Calculated properties

| compound | space group | system | method | remark | result | experimental value |
|---|---|---|---|---|---|---|
| SnSi<sub>4</sub>C<sub>5</sub> | Cm, monoclinic | - | GGA-PBE | - | calculated smallest direct gap 1.364 eV | - |
| Fe<sub>4</sub>ScGd | F-43m, cubic | - | r²SCAN | not the ground state | net magnetic moment 2.43 μB per atom | - |
| Cu<sub>11</sub>Ag<sub>3</sub>Co<sub>2</sub> | P3m1, trigonal | - | LDA | - | calculated band gap 0.00 eV | - |
| RhMnGe | P-62m, hexagonal | -1% axial strain in the [1-100] direction | SevenNet-l3i5 (machine-learned potential) | - | volume 14.9 Å³ per atom | unstrained RhMnGe (Ima2): volume = 14.71 Å³/atom (diffraction) |
| Ge3Si | R3m | - | GGA-PBEsol | without LO-TO splitting | highest zone-center phonon frequency 395 cm⁻¹ | - |
| GaInZn<sub>3</sub>O<sub>6</sub> | R3m, rhombohedral | P = 6 GPa | GGA-PBEsol | - | hole mass (harmonic mean over directions) 0.950 m_e | - |
| BaMnPd2 | P4/mmm | - | GGA-PBEsol | - | density 8.358 g/cm³; lattice constant a 3.313 Å; lattice constant c 7.334 Å; mean distance from the Pd site to its 5 nearest neighbours 2.708 Å | - |
| HgCd<sub>3</sub>S<sub>4</sub> | P3m1, trigonal | +2% axial strain in the [11-20] direction | GGA-PBEsol | - | mean electron effective mass 0.07 electron masses | - |